With r2SCAN+rVV10, we obtain for monoclinic Mn2Al3Si3O11(OH)3 (P21/m, no. 11) a volume of 9 Å³/atom. As measured, Mn2Al3Si3O11(OH)3 (P21/m) has a volume of 9.33 Å³/atom (diffraction).